First-principles data

We ran DFT (PBEsol) on Li4TeO5 (P-1) (-1.5% biaxial strain in the (010) plane) and found that its hole mass (harmonic mean over directions) is 2.012 m_e, its energy relative to the unstrained cell is 2.822 meV/atom and its mean in-plane stress, positive in tension is -2.941 GPa.
When PbRuO3 (R3m, no. 160) is calculated with DFT (PBE), the density of states within about 0.2 eV of the Fermi level is 0.545 states/eV per atom, the spin polarisation near the Fermi level is -10.69 % and the largest spin moment on one atom is 1.086 μB.
In the lab, GeSSe (α) shows a density of 4 g/cm³. When GeSSe (P3m1, no. 156) is calculated with PBE+D3(BJ), the density is 4.902 g/cm³, the mean distance to the nearest neighbour is 2.493 Å, the lattice constant a is 3.499 Å, the lattice constant c is 11.74 Å and the mean distance from the Ge site to its 6 nearest neighbours is 2.494 Å.
When Ti5Mn4Bi4 (R3m, no. 160) is calculated with DFT (PBE), the magnetic moment is 0.3 μB/atom.
We ran HSE06+D3(BJ)-ATM on HfTi3O8 (P-4m2) and found that its computed smallest direct gap is 3.909 eV.
We ran WC on a freestanding sheet of In2GaSe3 (uniaxially strained by +1% along a shortest lattice vector) and found that its hole mass (harmonic mean over directions) is 2.843 m_e.
We ran PET-MAD-S 1.6 (machine-learned potential) on Ca2MgF6 (P-3m1, no. 164) and found that its elastic constant C44 is 62.52 GPa, its Poisson's ratio (Hill average) is 0.328, its longitudinal speed of sound in a polycrystal is 6.515 km/s, its transverse speed of sound in a polycrystal is 3.298 km/s and its elastic Debye temperature is 476.8 K.
We ran PBE0@PBE on InGa3Se2S2 (P3m1, no. 156) ([1-100] axis strained uniaxially by +3%) and found that its computed smallest direct gap is 2.101 eV.
We ran DFT (PBE) on purple plague (gold dialuminide) ([001] axis strained uniaxially by -1.5%) and found that its lowest optical phonon at the zone centre (negative if imaginary) is 222.1 cm⁻¹.
We ran DFT (PBEsol) on Zn2GaIn3O8 (R-3m, no. 166) (remark: without LO-TO splitting) and found that its highest zone-center phonon is 603 cm-1.
We ran DFT (PBE) on HfZrPt3Ni3 (P6_3/mmc, no. 194) and found that its lattice constant a is 5.566 Å and its lattice constant c is 8.906 Å.
We ran r2SCAN meta-GGA on platinum monosilicide (F-43m, no. 216) (remark: doubtful: it includes the strain energy of another functional's geometry) and found that its energy relative to the Pnma structure is 261.4 meV/atom.
When HfZrN2 (P4/mmm, no. 123) is calculated with SevenNet-0 (machine-learned potential), the lowest optical phonon at the zone centre (negative if imaginary) is -40.26 cm⁻¹.
When InAl2AsP2 (Cm) is calculated with r2SCAN meta-GGA, the density is 3.703 g/cm³, the mean distance to the nearest neighbour is 2.408 Å, the lattice constant a is 13.28 Å, the lattice constant b is 4.014 Å, the lattice constant c is 5.682 Å and the β of the conventional cell is 115.2 °.
When AuCuSn2 (R-3, no. 148) is calculated with PBE+D3(BJ), the density of states within about 0.4 eV of the Fermi level is 0.320 states/eV per atom.
We ran PET-MAD-S 1.6 (machine-learned potential) on GaAlNSb (Cm, no. 8) and found that its formation energy is -0.4 eV/atom.
When InAlAsSb (R3m, no. 160) is calculated with DFT-LDA, the lowest optical phonon at the zone centre (negative if imaginary) is 46.06 cm⁻¹.
We ran PET-MAD-S 1.6 (machine-learned potential) on ScInN2 (R-3m) (-1.5% uniaxial strain along [0001]) and found that its volume is 12 Å³/atom.
We ran DFT (PBE) on Ni2AlO4 (Fd-3m, no. 227) and found that its Poisson's ratio (Hill average) is 0.393, its longitudinal speed of sound in a polycrystal is 7.139 km/s, its transverse speed of sound in a polycrystal is 3.002 km/s and its elastic Debye temperature is 473.4 K.
We ran rVV10 on MoIrSe4 (P2/m, no. 10) and found that its density of states within about 0.2 eV of the Fermi level is 0.703 states/eV per atom, its spin polarisation near the Fermi level is 35.67 % and its largest spin moment on one atom is 1.054 μB.
When IrPt2PdSi4 (Pm, no. 6) ([001] axis strained uniaxially by -1.5%) is calculated with DFT (PBE), the density of states within about 0.2 eV of the Fermi level is 0.245 states/eV per atom, the energy relative to the unstrained cell is 2.053 meV/atom and the uniaxial stress, positive in tension is -3.031 GPa.
Measurements on VN (Fm-3m) find a Debye temperature of 527 K (NaCl type, 298 K, diffraction, X-ray Debye-Waller factors). Measurements on VN (Fm-3m) find a Poisson's ratio of 0.256 (film, VRH average of measured elastic constants). Measurements on VN (cubic, Fm-3m) find a C44 of 132 GPa (epitaxial single-crystal film on MgO(001), 2.6 um thick, SAW velocity directional variation). When rock-salt vanadium(III) nitride is calculated with r2SCAN meta-GGA, the elastic constant C44 is 143.5 GPa, the Poisson's ratio (Hill average) is 0.278, the longitudinal speed of sound in a polycrystal is 9.570 km/s, the transverse speed of sound in a polycrystal is 5.311 km/s and the elastic Debye temperature is 857.9 K.
In experiments on NbC (Fm-3m), the Debye temperature is 742 K (from elastic constants, per gram-atom basis, average or preferred value). In experiments on NbC (fcc, Fm-3m), the Poisson's ratio is 0.21. When NbC (F-43m) is calculated with DFT (PBE), the elastic constant C44 is 72.32 GPa, the Poisson's ratio (Hill average) is 0.354, the longitudinal speed of sound in a polycrystal is 6.959 km/s, the transverse speed of sound in a polycrystal is 3.310 km/s and the elastic Debye temperature is 456.7 K.
We ran r2SCAN+rVV10 on LiNbS3 (P4mm, no. 99) and found that its formation energy is -1.0 eV/atom.
We ran DFT-LDA on SiSn (R3m, no. 160) and found that its volume is 26 Å³/atom.
Experimentally, MnTe (P63/mmc) has an ordered moment of 5 μB (NiAs type, for Mn). When manganese monotelluride (P6_3/mmc, no. 194) is calculated with WC+SOC, the density of states within about 0.2 eV of the Fermi level is 0.417 states/eV per atom, the mean Fermi velocity is 2.949 10⁵ m/s and the largest spin moment on one atom is 3.759 μB.
We ran GFN1-xTB (tight binding) on Al2PAs (P3m1, no. 156) (under +2.4% shear between [1-100] and [0001]) and found that its energy relative to the unstrained cell is 1.023 meV/atom and its shear stress is 0.635 GPa.
When HfTaNb2N4 (P3m1) (P3m1 order with 10% unlike pairs) is calculated with DFT (PBEsol) (remark: doubtful: it includes the strain energy of another functional's geometry), the formation energy is -1.7 eV/atom.
We ran MACE-MPA-0 (machine-learned potential) on TiVFe2 (P4/mmm, no. 123) and found that its bulk modulus is 160 GPa.
As measured, Li2AuGa (F-43m) at ambient pressure has a volume of 14.81 Å³/atom (diffraction). When Li2AuGa (F-43m) (at 5 GPa) is calculated with r2SCAN+SOC, the volume is 14 Å³/atom.
When Ba3ZrTi2O9 (Cmm2) is calculated with LAK, the computed band gap is 2.8 eV.
When K2TaNbO6 (P4mm, no. 99) is calculated with vdW-DF-C09 (remark: doubtful), the hole mass (harmonic mean over directions) is 1.429 m_e.